DFT results

Within SevenNet-0 (machine-learned potential), TbCuC2 (space group Amm2) is found to have a formation energy of -0.1 eV per atom.
Mg3Al2S5Se (space group R3) was studied in r²SCAN, where its formation energy equals -1.4 eV per atom.
Within PBEsol, TaNb2SiGe (space group Pmc21) is found to have a formation energy of -0.6 eV per atom.
Within PBEsol+D3, triclinic Na₄AuI₂Cl (space group P1̄, triclinic) (remark: doubtful: it includes the strain energy of another functional's geometry) is found to have a formation energy of -1.3 eV per atom.
trigonal Cs₃Na₃Bi₂ (space group P3m1, trigonal) was studied in PBEsol, where its formation energy equals -0.4 eV per atom.
Within PBEsol, monoclinic Y₃Te₂S₂ (space group C2/m, monoclinic) is found to have a formation energy of -1.8 eV per atom.
Within LDA+SOC, 2H-TaS2 (space group P63/mmc) is found to have a formation energy of -1.2 eV per atom. In experiments on it, the formation enthalpy is -354 kJ/mol (powder, Kubaschewski's thermochemical tables).
trigonal NiCu₅ (space group P3̄m1, trigonal) was studied in r²SCAN, where its formation energy equals 0.0 eV per atom.
Within PET-OMat-S (machine-learned potential), monoclinic Zr₄PdPt₃Ge₄ (space group Pm, monoclinic) is found to have a formation energy of -1.0 eV per atom.
orthorhombic Ca₅Ga₂N₄ (space group Cmce, orthorhombic) was studied in PBEsol, where its formation energy equals -0.9 eV per atom.
Within r²SCAN+rVV10, GeAsSe (space group Pnna) is found to have a formation energy of -0.2 eV per atom.
Within HSE06, orthorhombic Ga₃P₂As (space group Immm, orthorhombic) (remark: doubtful: it includes the strain energy of another functional's geometry) is found to have a formation energy of 0.0 eV per atom.
Within r²SCAN, tetragonal ZrMnPd₆ (space group P4/mmm, tetragonal) is found to have a formation energy of -0.6 eV per atom.
Within HSE06, Hf2SnSe6 (space group C2/m) (remark: doubtful: it includes the strain energy of another functional's geometry) is found to have a formation energy of -1.1 eV per atom.
Within r²SCAN, trigonal InAl₅B₂N₈ (space group P3m1, trigonal) is found to have a formation energy of -1.1 eV per atom.
Within r²SCAN, tetragonal La₅Se₄S (space group I4/mmm, tetragonal) is found to have a formation energy of -2.3 eV per atom.
Hf4MnGa (space group P4/mcc) was studied in HSE06, where its formation energy equals 0.1 eV per atom.
Within HSE06+D3(BJ), monoclinic C₁₀H₄Sb₂S₂ (space group P2₁/c, monoclinic) (remark: doubtful: it includes the strain energy of another functional's geometry) is found to have a formation energy of 0.5 eV per atom.
Within r²SCAN, orthorhombic Cu₂Bi₂SnO₄SeS (space group Cmcm, orthorhombic) is found to have a formation energy of -1.0 eV per atom.
trigonal In₃AsSb₂ (space group P3̄m1, trigonal) (P3m1 chemical order, 17% hetero-pairs) was studied in LDA (remark: doubtful: it includes the strain energy of another functional's geometry), where its formation energy equals 0.0 eV per atom.
hexagonal V₂CrB₆ (space group P6/mmm, hexagonal) was studied in PBEsol, where its formation energy equals -0.7 eV per atom.
Within LDA, cubic Sr₆TaS₈ (space group Fm3̄m, cubic) is found to have a formation energy of -2.2 eV per atom.
orthorhombic Ni₃CuAl₄ (space group Pmmm, orthorhombic) was studied in PET-OMat-S (machine-learned potential), where its formation energy equals -0.6 eV per atom.
Within PET-MAD-S 1.6+D3(BJ) (machine-learned potential), monoclinic C₆H₉N₃Te₂ (space group P2₁, monoclinic) is found to have a formation energy of 0.0 eV per atom.
Within HSE06, rhombohedral KInC₂O₆ (space group R3̄, rhombohedral) (remark: doubtful: it includes the strain energy of another functional's geometry) is found to have a formation energy of -1.7 eV per atom.
rhombohedral Pb₆SnSSe₆ (space group R3m, rhombohedral) was studied in r²SCAN, where its formation energy equals -0.6 eV per atom.
Within SevenNet-0 (machine-learned potential), tetragonal BaAuLiGe₂ (space group I4̄m2, tetragonal) is found to have a formation energy of -0.6 eV per atom.
Within r²SCAN, Hf5IrGa2 (space group I4/mmm) is found to have a formation energy of -0.4 eV per atom.
orthorhombic BaPb₅ZrO₈ (space group Immm, orthorhombic) was studied in r²SCAN, where its formation energy equals -1.8 eV per atom.
cubic Cr₃Pt (space group Pm3̄m, cubic) was studied in rMS-RPBEl, where its formation energy equals 0.1 eV per atom.
TiV5Mo2 (space group I4/mmm) was studied in HSE06 (remark: doubtful: it includes the strain energy of another functional's geometry), where its formation energy equals 0.0 eV per atom.
Within r²SCAN, hexagonal Sc₃Co₂Al₄ (space group P6̄, hexagonal) (FM ordering) is found to have a formation energy of -0.5 eV per atom.